Simulation summary

Calculations on BeHg<sub>2</sub>SeTe<sub>2</sub> (space group I-4m2) with DFT-PBE yield a volume per atom of 29.8 Å3/atom.
With DFT-PBE, we obtain for AuScGe (space group P6<sub>3</sub>mc) (at 15 GPa) a volume per atom of 17.0 Å3/atom. Measurements on AuScGe (P63mc) at ambient pressure find a volume of 18.34 Å³/atom (diffraction).
With DFT-PBEsol, we obtain for Mo<sub>2</sub>NbTaP<sub>4</sub> (space group P3m1) a volume per atom of 15.0 Å3/atom.
With DFT-r2SCAN, we obtain for VHf<sub>2</sub>CN<sub>2</sub> (space group Imm2) (-1.5% biaxial strain in the (010) plane) (remark: not the ground state; doubtful) a volume per atom of 10.7 Å3/atom.
With DFT (LDA), we obtain for AlNi<sub>2</sub>Se<sub>2</sub> (space group I4/mmm) (remark: doubtful: it relaxed to a cell whose proportions differ from the given one's by over 8%) a volume per atom of 16.2 Å3/atom.
With DFT-PBEsol, we obtain for CuNiCo<sub>3</sub> (space group R3m) (+1.6% uniaxial strain along [0001]) a volume per atom of 10.7 Å3/atom.
Calculations on BiMn (space group P6<sub>3</sub>/mmc) (at 4.5 GPa) with DFT (LDA) yield a volume per atom of 19.2 Å3/atom. Measurements on BiMn (P63/mmc) at ambient pressure find a volume of 24.50 Å³/atom (diffraction).
Calculations on wurtzite MgTe (-2.4% biaxial strain in the (0001) plane) with r2SCAN+D3(BJ) yield a volume per atom of 32.2 Å3/atom. In experiments on unstrained MgTe (P63mc), the volume is 32.42 Å³/atom (diffraction).
Calculations on AlNb<sub>2</sub>C MAX phase (space group P6<sub>3</sub>/mmc) with DFT-PBEsol yield a volume per atom of 14.3 Å3/atom.
Calculations on TiSi<sub>3</sub>O<sub>8</sub> (space group P3m1) (P3m1 order with 50% unlike pairs) with MACE-MPA-0+D3(BJ) (machine-learned potential) yield a volume per atom of 18.8 Å3/atom.
Calculations on WLa<sub>2</sub>O<sub>6</sub> (space group I-42m) (+1% biaxial strain in the (001) plane) with DFT-PBEsol yield a volume per atom of 16.5 Å3/atom. In the lab, unstrained WLa2O6 (Pmn21) shows a volume of 15.04 Å³/atom (298 K, diffraction).
With MACE-MPA-0 (machine-learned potential), we obtain for SnCdO<sub>3</sub> (space group C2/m) (+0.8% biaxial strain in the (100) plane) a volume per atom of 14.2 Å3/atom.
Calculations on InCu (space group Pm-3m) with MACE-MPA-0 (machine-learned potential) yield a volume per atom of 17.8 Å3/atom.
With AM05, we obtain for CdLaLiSb<sub>2</sub> (space group Pmmm) a volume per atom of 25.6 Å3/atom.
Calculations on NbZrPb<sub>2</sub>O<sub>6</sub> (space group P4/mmm) with SevenNet-l3i5 (machine-learned potential) yield a volume per atom of 14.4 Å3/atom.
With SevenNet-l3i5 (machine-learned potential), we obtain for Sr2ZrHfO6 (space group Pmm2) a volume per atom of 14.6 Å3/atom.
With rigid-ion Morse (force field), we obtain for wurtzite ZnO (space group P6<sub>3</sub>mc) a volume per atom of 11.6 Å3/atom. Experiment gives it a volume of 11.90 Å³/atom (298 K, diffraction).
With DFT-PBEsol, we obtain for SnSi<sub>7</sub>C<sub>4</sub>Ge<sub>4</sub> (space group P3m1) (-1.6% biaxial strain in the (0001) plane) a volume per atom of 15.6 Å3/atom.
With DFT-PBEsol, we obtain for NbMoN2 (space group P-3m1) (-2% uniaxial strain along [0001]) a volume per atom of 10.1 Å3/atom.
Calculations on Hg<sub>6</sub>Cd<sub>2</sub>S<sub>5</sub>Se<sub>3</sub> (space group P3m1) with PET-OMat-S (machine-learned potential) yield a volume per atom of 28.2 Å3/atom.
With DFT-PBEsol, we obtain for PbGe (space group F-43m) a volume per atom of 32.0 Å3/atom.
Calculations on B2 CdAu (+0.8% biaxial strain in the (001) plane) with PET-MAD-S 1.6 (machine-learned potential) yield a volume per atom of 18.8 Å3/atom. Experimentally, unstrained CdAu (Pm-3m) has a volume of 18.30 Å³/atom (diffraction).
Calculations on Zr<sub>2</sub>SnBaO<sub>6</sub> (space group P4/mmm) with SevenNet-l3i5 (machine-learned potential) yield a volume per atom of 15.1 Å3/atom.
Calculations on GaAl2P2As (space group Cm) (+1% biaxial strain in the (001) plane) with DFT-PBE yield a volume per atom of 22.1 Å3/atom.